Au3Cu3Sn5Bi in P3m1, trigonal, +1.6% biaxial strain in the (0001) plane by DFT-r2SCAN -> density of states within about 0.4 eV of the Fermi energy 0.356 states/eV per atom, E_strain 4.737 meV per atom, mean in-plane stress σ∥ (positive = tensile) 2.370 GPa
Mg2Co3Cu3C2 in P-4m2, tetragonal, on the lattice of Mg2Co3Pt3C2 by DFT-r2SCAN -> density of states within about 0.2 eV of the Fermi energy 0.360 states/eV per atom, spin polarization around the Fermi energy -66.17 %, largest atomic spin magnetic moment 1.749 Bohr magnetons
BaSrHf2O6 in P4/mmm, at 4.5 GPa by optB88-vdW -> volume per atom 14.0 A^3/atom
Ta2TiCo9 in P-3m1, +2.4% uniaxial strain along [0001] by WC -> density of states within about 0.4 eV of the Fermi energy 1.230 states/eV per atom
WMoS2Se2 in Cm, monoclinic by DFT-PBE (remark: doubtful) -> conduction-band effective mass 0.59 m_e
Ga4Al3P7 in R3m, rhombohedral, R3m order with 43% unlike pairs by DFT-PBE -> volume per atom 20.9 A^3/atom
Ta in Im-3m, cubic by DFT-PBE -> compression modulus 191 GPa [expt.: bulk modulus = 196 GPa (bcc)]
GeSn2N4 in P21/m, monoclinic, +2% uniaxial strain along [001] by HSE06@PBE -> theoretical band-gap energy 1.74 eV
Al2PAs in P3m1, trigonal, -2.4% uniaxial strain along [0001] by DFT-PBEsol -> volume per atom 21.4 A^3/atom
NbN in Fm-3m by DFT-r2SCAN -> volume per atom 10.7 A^3/atom [expt.: volume = 10.47 Å³/atom (diffraction)]
Sn3GeSi2N8 in Pm, -0.8% biaxial strain in the (010) plane by PBE+D3(BJ) -> theoretical direct gap Eg,dir 1.164 eV
Hf2ZrS6, two-dimensional (2D) nanosheet, +0.75% biaxial strain in its plane by DFT-PBEsol -> VBM depth below vacuum 6.39 eV
HfWO5 in Pmc21, orthorhombic by LAK (remark: doubtful) -> conduction-band effective mass 1.05 m_e
ZrW2N3 in Immm by PET-OMat-S (machine-learned potential) -> E_f -0.51 eV per atom
Ga3PSb2 in Imm2, orthorhombic by DFT-r2SCAN -> min. optical phonon freq. at Γ (imag. as negative) 59.84 cm^-1
Eu2Bi2O5 in P21/c, monoclinic by PBE+U -> E_f -2.32 eV per atom